Simulation summary

[revTPSS] LaCuSb2O7Cl (P4/mmm), at 12 GPa: net moment = 0.09 μB/atom
[r²SCAN+D4] C22H14N2O2S (C2/c), +1.6% biaxial (100) strain at constant perpendicular cell length: energy relative to the unstrained cell = 0.313 meV/atom, mean in-plane stress, positive in tension = 0.302 GPa
[GGA-PBEsol] Ru3Rh3Al2 (Pmmm): density of states within about 0.2 eV of the Fermi level = 1.171 states/eV per atom
[PET-MAD-S 1.6+D3(BJ) (machine-learned potential)] C4H5NO4S (P-1), +2% isotropic strain within the (100) plane: energy relative to the unstrained cell = 0.440 meV/atom, mean in-plane stress, positive in tension = 0.315 GPa
[MGGAC] Cu2SiTe3 (Cm): density of states within about 0.4 eV of the Fermi level = 0.261 states/eV per atom
[SevenNet-l3i5 (machine-learned potential)] RuCo2PdNi4 (P-4m2): lowest optical phonon at the zone centre (negative if imaginary) = 107.8 cm⁻¹
[LDA] AsH4Br (P4/nmm), in the PH4Br lattice: hole mass (harmonic mean over directions) = 1.469 m_e
[r²SCAN+rVV10] C2H8CdI2N4Se2 (P21/c): computed smallest direct gap = 3.457 eV
[MACE-MPA-0 (machine-learned potential)] ordered Hf0.75Ti0.25P (P2/c): lowest optical phonon at the zone centre (negative if imaginary) = 16.86 cm⁻¹
[WC] NbWCu2Rh2 (Imm2) (remark: doubtful: it includes the strain energy of another functional's geometry): energy of formation = 0.05 eV/atom
[mTASK] Sr2GaNbO6 (I4/m): computed band gap = 4.65 eV; vs observed: band gap = 3.8 eV (powder, diffuse reflectance)
[r²SCAN+SOC] Sn2LaPt (Cmcm): density of states within about 0.2 eV of the Fermi level = 0.365 states/eV per atom
[HSE] Nb2Mn3Au (P63/mmc): volume = 14.0 Å³/atom
[HSE] Ti2NbSb (Ama2), -2.25% biaxial (001) strain at constant perpendicular cell length: density of states within about 0.2 eV of the Fermi level = 0.804 states/eV per atom
[r²SCAN] Ir4Mn (R-3m) (remark: not the ground state): density of states within about 0.2 eV of the Fermi level = 0.825 states/eV per atom, spin polarisation near the Fermi level = 8.96 %, largest spin moment on one atom = 3.680 μB
[r²SCAN] SrAu2Zn2 (P4/nmm): volume = 21.3 Å³/atom
[PET-OMat-S (machine-learned potential)] Hf2CrN (P63/mmc) (remark: not the ground state): shear modulus (Hill average) = 72.43 GPa, Young's modulus (Hill average) = 183.7 GPa, elastic constant C11 = 241.6 GPa, elastic constant C12 = 93.49 GPa, elastic constant C13 = 64.16 GPa, elastic constant C33 = 261.4 GPa
[PET-OMat-S (machine-learned potential)] Mg4La2AuAg (Amm2), Amm2 order with 67% unlike pairs: volume = 25.1 Å³/atom
[GW (G₀W₀@r²SCAN)] Sr3Sb2O8 (R-3m), -1% isotropic strain within the (0001) plane: computed band gap = 5.11 eV
[HSE12] Hf3S4SeTe (P3m1): computed band gap = 0.00 eV
[GGA-PBEsol] ZrRuCoAl (F-43m): lowest optical phonon at the zone centre (negative if imaginary) = 218.4 cm⁻¹
[PET-MAD-S 1.6+D3(BJ) (machine-learned potential)] TlGaCl6 (C2): shear modulus (Hill average) = 9.88 GPa, Young's modulus (Hill average) = 25.08 GPa, Poisson's ratio (Hill average) = 0.269
[GGA-PBEsol] Pd4In3Sn2Sb (P3m1): energy of formation = -0.43 eV/atom
[LDA] Ba2HgMoO6 (Fm-3m) (remark: doubtful): hole mass (harmonic mean over directions) = 0.545 m_e